La5AlTe4 [I4/m] was studied in hybrid DFT (HSE06), where its calculated energy band gap equals 0.00 eV.
Within DFT (r2SCAN), SrAg2Au10 [Fmmm] is found to have a bare Drude plasma energy of 5.07 eV, a lowest principal unscreened plasma frequency of 4.67 eV, a −ε<sub>1</sub>/ε<sub>2</sub> at 633 nm of 1.3, a solar absorptance at zero transmittance of 29 %, a VLT (10 nm film) of 43 % and an energy width ΔE of the hyperbolic window of 0.00 eV.
FeNbSb half-Heusler was studied in DFT (r2SCAN), where its bulk elastic modulus equals 179 GPa.
MnBiCa<sub>2</sub>O<sub>6</sub> [P2<sub>1</sub>/m] was studied in r²SCAN+U, where its conduction-band effective mass equals 1.40 m_e.
Within r²SCAN+rVV10 shifted to the HSE06 gap, ZrRb<sub>2</sub>S<sub>3</sub> [Cmcm] is found to have an index of refraction for a-polarized light (589 nm) of 2.13, an index of refraction along b at a wavelength of 589 nm of 2.19 and a refractive index at 589 nm for light polarized along c of 2.38.
Within DFT (r2SCAN), cubic perovskite CaCsF<sub>3</sub> [Pm-3m] is found to have a bulk elastic modulus of 55 GPa. When it is measured, the bulk modulus is 50.9 GPa (from measured elastic constants).
Within DFT (r2SCAN), Zn<sub>4</sub>AuPd [C2/m] is found to have an Im ε<sub>inter</sub> at ħω = 0.5 eV of 70, an Im ε<sub>inter</sub> at ħω = 0.75 eV of 43, an Im ε<sub>inter</sub> at ħω = 1 eV of 33, an Im ε<sub>inter</sub> at ħω = 1.25 eV of 26, an Im ε<sub>inter</sub> at ħω = 1.5 eV of 15 and an Im ε<sub>inter</sub> at ħω = 2 eV of 11.
Within hybrid DFT (HSE06), C<sub>17</sub>H<sub>19</sub>NO<sub>2</sub> [P2<sub>1</sub>] is found to have a calculated minimum direct band gap of 3.80 eV and a calculated band gap with SOC of 3.78 eV.